DFT results

With r2SCAN+rVV10, we obtain for ZnAl<sub>2</sub>S<sub>4</sub> in #227 a volume of 17.8 Å³ per atom. When it is measured, the volume is 17.88 Å³/atom (diffraction).

Calculations on W<sub>2</sub>MoGeSi<sub>5</sub> in #42 with r2SCAN meta-GGA yield a volume of 13.7 Å³ per atom.

With r2SCAN+rVV10, we obtain for NaInO2 in R-3m a volume of 12.2 Å³ per atom.

With r2SCAN meta-GGA, we obtain for Zr8AgAl2Pb4N4 in Pmm2 a volume of 19.4 Å³ per atom.

With r2SCAN meta-GGA, we obtain for SrSiN<sub>2</sub> in #14 a volume of 13.8 Å³ per atom. Measurements on it find a volume of 13.81 Å³/atom (diffraction).

With r2SCAN+rVV10, we obtain for Sr<sub>3</sub>Mg<sub>2</sub>As<sub>2</sub>Se<sub>2</sub> in #166 a volume of 27.3 Å³ per atom.

Calculations on Ra9Hg2Se9 in I4/mmm with r2SCAN+rVV10 yield a volume of 38.1 Å³ per atom.

With r2SCAN+rVV10, we obtain for TiSi<sub>6</sub>(BH<sub>4</sub>)<sub>4</sub>F<sub>24</sub> in #5 a volume of 12.2 Å³ per atom.

Calculations on SnSe4 in I-42d with r2SCAN+rVV10 yield a volume of 28.8 Å³ per atom.

With r2SCAN meta-GGA, we obtain for PaNF in #166 a volume of 14.5 Å³ per atom.

With r2SCAN+rVV10, we obtain for Mg<sub>2</sub>ZnO<sub>3</sub> in #11 a volume of 9.4 Å³ per atom.

With r2SCAN+rVV10, we obtain for PdAlGe2Ir2Te3 in P21/c a volume of 20.3 Å³ per atom.